How well do first-principles methods describe Pb3SI3Br (P21/m)?

### Volume
| source | value | notes |
|---|---|---|
| lab | 34.20 Å³/atom | 293 K, diffraction |
| r2SCAN+rVV10 | 34.81 Å³/atom | calculated |
| GGA-PBE | 37.88 Å³/atom | calculated |
| HSE06+D3 | 33.26 Å³/atom | calculated |